Calculated properties

| Crystal | Space group | measured | Method | Atomic volume [Å³/atom] |
|---|---|---|---|---|
| CrN | P63/mmc | CrN (Fm-3m): volume = 8.92 Å³/atom (diffraction) | DFT (PBEsol) | 8 |